{"formula": "chalcopyrite ZnSnAs2", "sg": "I-42d", "case": "W substituting for Zn, 1 in 8", "xc": "CAM-B3LYP", "theoretical width of the largest electronic gap close to EF [eV]": 2.002, "theoretical HOMO-LUMO gap [eV]": 2.002, "expt.": "undoped ZnSnAs2 (I-42d): band gap 0.7 eV (polycrystal, thermal gap from Arrhenius slope of high-temperature conductivity)"}
{"formula": "Sc4RuCu2Ga", "sg": "R-3m, No. 166", "case": "Ge_{Ga} defect, sublattice concentration 1/4", "xc": "r²SCAN+SOC", "density of states within about 0.4 eV of the Fermi energy [states/eV per atom]": 0.565}
{"formula": "Sc2In3GaN6", "sg": "C2/m", "case": "neutral In vacancy (site 2 of 2), 36-atom cell, from the pure elements", "xc": "DFT-PBEsol", "remark": "doubtful", "defect formation enthalpy ΔHf [eV]": 3.84}
{"formula": "Sc3Co2Al4", "sg": "P-6, No. 174", "xc": "LDA (VWN)", "density of states within about 0.4 eV of the Fermi energy [states/eV per atom]": 0.636, "degree of spin polarisation around EF [%]": -4.86, "largest local magnetic moment (spin contribution) [μ_B]": 0.304}